First-principles data

Task: estimate the PBE+D3(BJ) result for ZrPtSe4 (space group P2/c, no. 13) (+1% equibiaxial strain in (100)).
Answer: lattice parameter a 5.868 Å, unit-cell parameter b 7.209 Å, lattice constant c 6.460 Å, mass density 7.323 g/cc, mean nearest-neighbour distance 2.569 Å and shortest bond length from Pt to its first coordination sphere 2.527 Å

Task: estimate the GFN1-xTB (tight binding) result for Ag (space group Fm-3m, no. 225).
Answer: mean atomic volume 18.9 Å³ per atom
Measurements on it find a volume of 17.06 Å³/atom (diffraction).

Q: What does PBE give for Fe2Ni (space group I4/mmm, no. 139) (-1.6% equibiaxial strain in (001))?
A: The density of states within about 0.2 eV of the Fermi energy is 0.781 states/eV per atom, the ⟨vF⟩ is 3.707 10⁵ m/s, the near-EF spin polarization is -29.75 %, the largest on-site spin moment is 2.475 Bohr magnetons, the energy difference ΔE with respect to the unstrained lattice is 5.138 meV per atom and the average in-plane normal stress (+ tensile, − compressive) is -4.303 GPa.

Q: What does MACE-MPA-0+D3(BJ) (machine-learned potential) give for MoSSe (space group P63mc, no. 186) (+2.4% equibiaxial strain in (0001))?
A: The mean atomic volume is 19.5 Å³ per atom.

Q: What does PBE give for SrFeNO2 (space group P4/mmm, no. 123)?
A: The ΔEf is -1.20 eV atom⁻¹.

Task: estimate the PBEsol result for Li4YTaO6 (space group C2).
Answer: shortest bond length from O to its first coordination sphere 1.986 Å and longest O bond length in the first coordination shell 2.385 Å

Task: estimate the LDA result for ZrSn3S3Se5 (space group Pm, no. 6).
Answer: computed band gap 0.00 eV

Q: What does PET-MAD-S 1.6 (machine-learned potential) give for hexagonal WC (space group P-6m2, no. 187) (under 12 GPa)?
A: The mean atomic volume is 10.2 Å³ per atom.
When WC (P-6m2) at ambient pressure is measured, the volume is 10.38 Å³/atom (300 K, diffraction).

Task: estimate the PBEsol result for ordered Sn1.5Ge0.5C (space group P63mc, no. 186) (-2.25% equibiaxial strain in (0001)).
Answer: density of states within about 0.4 eV of the Fermi energy 0.328 states/eV per atom, energy difference ΔE with respect to the unstrained lattice 9.077 meV per atom and average in-plane normal stress (+ tensile, − compressive) -1.434 GPa

Task: estimate the PBEsol result for Mg6SeTe5 (space group Cmmm, no. 65).
Answer: ΔEf -0.88 eV atom⁻¹

Task: estimate the WC result for Ni2AgSn (space group Fm-3m, no. 225) (in the unit cell of Ni2PdSn).
Answer: DOS at the Fermi level 0.548 states/eV per atom and ⟨vF⟩ 6.353 10⁵ m/s

Q: What does AM05 give for SnGeSi10 (space group Cm, no. 8) (-2% equibiaxial strain in (100)) (remark: doubtful: the gap is so narrow that the bands may be inverted)?
A: The directionally averaged hole effective mass (harmonic mean) is 0.207 m0.

Q: What does PBE give for Ni2Zn3Si (space group Fd-3m, no. 227) (under 9 GPa)?
A: The mean atomic volume is 12.1 Å³ per atom.

Task: estimate the WC result for YAg2 (space group P6/mmm, no. 191) (in the unit cell of YGa2).
Answer: density of states within about 0.2 eV of the Fermi energy 0.716 states/eV per atom and ⟨vF⟩ 4.931 10⁵ m/s

Task: estimate the rigid-ion Morse (force field) result for BaCaZr2O6 (space group P4/mmm, no. 123).
Answer: mean atomic volume 14.4 Å³ per atom

Q: What does r2SCAN give for a sheet of HfSnS4?
A: The computed Eg^dir is 1.433 eV.

Task: estimate the HSE06@PBE result for In2GaAlS6 (space group R3, no. 146).
Answer: computed Eg^dir 2.112 eV

Q: What does HSE06@PBE give for β-TaNO ([001] axis strained uniaxially by -1.2%)?
A: The computed Eg^dir is 3.442 eV.
In experiments on unstrained TaNO (P21/c), the smallest direct gap is 2.67 eV (powder, optical).

Q: What does PBEsol give for K3B2Nb3O12 (space group P31m, no. 157) (+1.6% equibiaxial strain in (0001))?
A: The relative change in the (0001) interplanar spacing is -1.350 %.

Q: What does HSE06 give for Sn3As4 (space group P63/m)?
A: The computed band gap is 0.00 eV.

Q: What does PW91 give for TiPtSi (space group F-43m, no. 216)?
A: The computed Eg^dir is 1.722 eV.

Q: What does PBE give for Er2V9Co3 (space group Cmcm, no. 63)?
A: The ΔEf is 0.01 eV atom⁻¹.

Task: estimate the revTPSS result for Pb2CGe (space group Cm, no. 8).
Answer: density of states within about 0.2 eV of the Fermi energy 0.166 states/eV per atom

Q: What does RPBE+D3 give for PbSnPAs (space group R3m, no. 160) (in the unit cell of PbSnPSb)?
A: The computed band gap is 0.22 eV.

Task: estimate the rev-vdW-DF2 result for BaGeCl4 (space group P4/nmm, no. 129).
Answer: mean atomic volume 26.7 Å³ per atom

Task: estimate the PBEsol result for TaNi3GeSi3 (space group Pm, no. 6) (+0.75% equibiaxial strain in (001)).
Answer: longest Ge bond length in the first coordination shell 2.923 Å and relative change in the (001) interplanar spacing -0.783 %

Q: What does PBE+U give for Gd4Zn3Si5 (space group P-6m2, no. 187)?
A: The mean atomic volume is 20.0 Å³ per atom.

Task: estimate the HSE06@PBE result for ordered KCl0.25Br0.75 (space group Cmmm, no. 65).
Answer: computed Eg^dir 5.127 eV

Task: estimate the PBEsol result for RhHgPb4 (space group I422, no. 97) ([100] axis strained uniaxially by +1.5%).
Answer: density of states within about 0.2 eV of the Fermi energy 0.583 states/eV per atom

Task: estimate the PBEsol result for ordered Ta0.5Nb0.5N (space group P-6, no. 174).
Answer: ΔEf -1.34 eV atom⁻¹

Q: What does PBEsol give for Mg2TiZrO6 (space group P4/mcc, no. 124)?
A: The mean atomic volume is 11.3 Å³ per atom.

Q: What does PBE+U give for NaMnO2 (space group P-1, no. 2) (-1.2% equibiaxial strain in (001))?
A: The magnetic moment is 0.00 μB per atom.